We ran EAM (force field) on Co4AgFe (Pmm2) and found that its bulk modulus is 146 GPa.

We ran PBEsol on Ag4Ni4Bi (I4/mmm) and found that its bulk modulus is 133 GPa.

When Ta2Ru4CuNi (P4/mmm) is calculated with SevenNet-0 (machine-learned potential), the bulk modulus is 245 GPa.

We ran r2SCAN on B2 RuAl and found that its bulk modulus is 223 GPa. Measurements on it find a bulk modulus of 208 GPa (polycrystal, experimental column of Table 8).

We ran MEAM (force field) on Mn4Fe (I4/m) (remark: doubtful: it relaxed to a cell whose proportions differ from the given one's by over 8%) and found that its bulk modulus is 142 GPa.

When BaAl2SnO6 (R-3) is calculated with MACE-MPA-0+D3(BJ) (machine-learned potential), the bulk modulus is 116 GPa.

We ran PBEsol on Sr3Mg2Ag2As4 (P-3m1) and found that its bulk modulus is 54 GPa.

When Zr6SiAs2 (P-62m) (keeping the Zr6SiSb2 lattice) is calculated with PBEsol, the bulk modulus is 92 GPa.

When ZrAgZn (P-62m) is calculated with r2SCAN, the bulk modulus is 116 GPa.

When CaBi2O6 (P-31m) is calculated with WC, the bulk modulus is 81 GPa.

When Zr2CrMnFe2 (Cmcm) is calculated with PBEsol, the bulk modulus is 178 GPa.

We ran r2SCAN on Pd2BiTe3 (P-3m1) and found that its bulk modulus is 54 GPa.

We ran PET-MAD-S 1.6 (machine-learned potential) on Cd2GeSiAs4 (I-42m) and found that its bulk modulus is 62 GPa.

We ran CHGNet 0.3.0 (machine-learned potential) on K2RuF6 (P-3m1) and found that its bulk modulus is 20 GPa.

When SrGaF5 (Immm) is calculated with PET-MAD-S 1.6 (machine-learned potential), the bulk modulus is 76 GPa.

We ran PET-OMat-S (machine-learned potential) on YLuFe2CGe2 (Cm) and found that its bulk modulus is 117 GPa.

We ran PET-OMat-S (machine-learned potential) on HfPd6Sn (P4/mmm) and found that its bulk modulus is 157 GPa.

When C6At6 (P21/c) is calculated with r2SCAN+D3(BJ), the bulk modulus is 18 GPa.

We ran PET-OMAD-S (machine-learned potential) on YLuP (P4/nmm) and found that its bulk modulus is 80 GPa.

We ran MACE-MPA-0 (machine-learned potential) on InGaAlN3 (I212121) and found that its bulk modulus is 160 GPa.

When In2GaPSb2 (I-4m2) is calculated with r2SCAN, the bulk modulus is 54 GPa.

We ran MACE-MPA-0 (machine-learned potential) on LiRuO3 (R3c) and found that its bulk modulus is 144 GPa.

When CaHfN2 (Pmmn) is calculated with PET-OMat-S (machine-learned potential), the bulk modulus is 115 GPa.

When AgZn5Ga4 (R-3m) is calculated with PBEsol, the bulk modulus is 78 GPa.